Task: estimate the DFT-r2SCAN result for BaNiO3 [P63mc] (+2% biaxial strain in the (0001) plane) (remark: doubtful; without LO-TO splitting).
Answer: highest phonon wavenumber at q = 0 (without LO–TO splitting) 641 cm^-1

Q: What does AM05 give for TaIrPtNi [I$\bar{4}$m2, no. 119]?
A: The mean density of states in a window of roughly ±0.2 eV centred on E$_{F}$ is 0.741 states/eV per atom and the avg. Fermi velocity v$_{F}$ is 3.340 10⁵ m/s.

Task: estimate the rev-vdW-DF2 result for Li$_{2}$HgSiSe$_{4}$ [I$\bar{4}$2m, no. 121] (remark: without LO-TO splitting).
Answer: highest phonon wavenumber at q = 0 (without LO–TO splitting) 416 cm^-1

Q: What does DFT-HSE06 give for SrAsH [P2$_{1}$/m, no. 11]?
A: The calculated bandgap is 1.24 eV.

Q: What does optPBE-vdW give for CuZr$_{2}$ [C2/m, no. 12] (external pressure of 2.5 GPa)?
A: The mean density of states in a window of roughly ±0.2 eV centred on E$_{F}$ is 1.002 states/eV per atom.

Q: What does SCAN give for CdAl$_{4}$As$_{4}$S [R3m, no. 160]?
A: The harmonic average of the effective mass of holes over crystal directions is 0.316 m₀.

Q: What does DFT-PBEsol give for SnSi$_{5}$ [I$\bar{4}$m2, no. 119]?
A: The elastic-constant Debye temperature T$_{D}$ is 467.5 K.

Q: What does PET-OMAD-S+D3(BJ) (machine-learned potential) give for zinc-blende cadmium sulphide?
A: The volume is 24.0 Å³/atom.
In experiments on CdS (F-43m), the volume is 24.81 Å³/atom (diffraction).

Task: estimate the AM05 result for magnesium pyrovanadate (Mg$_{2}$V$_{2}$O$_{7}$) [C2/m, no. 12].
Answer: orientationally averaged electronic relative permittivity ε$_{r}$,∞ 4.335 and orientationally averaged refractive index in the long-wavelength limit 2.082

Task: estimate the DFT-PBEsol result for Zr2TiHfO8 [C222].
Answer: formation energy from the elements -3.38 eV per atom

Task: estimate the DFT-r2SCAN result for Mg$_{2}$SeTe [I$\bar{4}$2d, no. 122].
Answer: bulk elastic modulus 44 GPa

Task: estimate the DFT-r2SCAN result for copper(I) tetracyanoborate (CuBC$_{4}$N$_{4}$) [P$\bar{4}$3m, no. 215] ((111)-plane biaxial strain: -1.2%).
Answer: a-axis length 5.375 Å, crystal density 1.909 g/cm^3, average nearest-neighbor distance 1.271 Å, smallest first-neighbour distance of boron 1.581 Å, longest center-to-vertex distance in the B coordination polyhedron 1.581 Å and out-of-plane strain normal to (111) 1.772 %
When unstrained CuBC4N4 (P-43m) is measured, the density is 1.849 g/cm³ (from X-ray cell). When unstrained CuBC4N4 (P-43m) is measured, a = 5.431 Å (X-ray diffraction).

Task: estimate the DFT-PBEsol result for W$_{2}$CSi [Pmc2$_{1}$, no. 26].
Answer: formation energy from the elements 0.12 eV per atom

Q: What does DFT-r2SCAN give for MgScZr [P4/nmm, no. 129]?
A: The volume is 23.4 Å³/atom.

Task: estimate the DFT-HSE06 result for Be2Zn3Se4Te [R3m] (-3% biaxial strain in the (11-20) plane, other dimensions held).
Answer: calculated bandgap 2.71 eV

Task: estimate the DFT-HSE06 result for CdSn$_{2}$Se$_{2}$Te [P3m1, no. 156] ((0001)-plane biaxial strain: -1.5%).
Answer: mean density of states in a window of roughly ±0.2 eV centred on E$_{F}$ 0.021 states/eV per atom, strain energy per atom 3.123 meV/atom and average in-plane stress (σ$_{xx}$ + σ$_{yy}$)/2 (tensile > 0) -1.241 GPa

Q: What does DFT-r2SCAN give for CdHgBe4S6 [P3m1] (remark: without LO-TO splitting)?
A: The highest phonon wavenumber at q = 0 (without LO–TO splitting) is 651 cm^-1.

Q: What does DFT-PBEsol give for MgSn$_{5}$ [P$\bar{6}$2m, no. 189] (ε = +2.25% along [0001], all other strain components zero) (remark: without LO-TO splitting)?
A: The highest phonon wavenumber at q = 0 (without LO–TO splitting) is 144 cm^-1.

Task: estimate the DFT-PBEsol result for HgMg4S5 [I-4m2].
Answer: lowest optical phonon frequency at Γ (imaginary shown as negative) 34.17 cm^-1, orientationally averaged electronic relative permittivity ε$_{r}$,∞ 4.916, orientationally averaged refractive index in the long-wavelength limit 2.217 and linear birefringence (e-ray index minus o-ray index) -0.061

Q: What does DFT-PBEsol give for In$_{3}$Al$_{2}$P$_{4}$As [Imm2, no. 44]?
A: The aggregate compressional wave velocity V$_{P}$ is 5.347 km/s, the transverse sound velocity v$_{t}$ of the polycrystalline aggregate is 2.920 km/s and the elastic-constant Debye temperature T$_{D}$ is 337.3 K.

Task: estimate the r2SCAN+SOC result for La$_{6}$Zn$_{4}$AlIn [I4/mmm, no. 139].
Answer: volume 27.4 Å³/atom

Task: estimate the DFT-r2SCAN result for CsVTeSe2 [P-1].
Answer: crystal density 4.617 g/cm^3, average nearest-neighbor distance 2.649 Å, a-axis length 6.565 Å, length of lattice vector b 7.655 Å and average bond length from Te to its 2 closest atoms 2.663 Å

Task: estimate the PET-OMat-S (machine-learned potential) result for wurtzite beryllium telluride.
Answer: lowest optical phonon frequency at Γ (imaginary shown as negative) 65.48 cm^-1, mean phonon thermal conductivity κ$_{ph}$ at a temperature of 300 K 60.42 W m-1 K-1, κ$_{ph}$(300 K) perpendicular to the c axis 61.58 W m-1 K-1, lattice thermal conductivity κ$_{L}$ along c at 300 K 58.10 W m-1 K-1 and mean κ$_{lat}$ of the monoisotopic crystal at T = 300 K 114.8 W m-1 K-1

Task: estimate the DFT-PBEsol result for V$_{4}$MoAl [P4/mmm, no. 123].
Answer: formation energy from the elements -0.12 eV per atom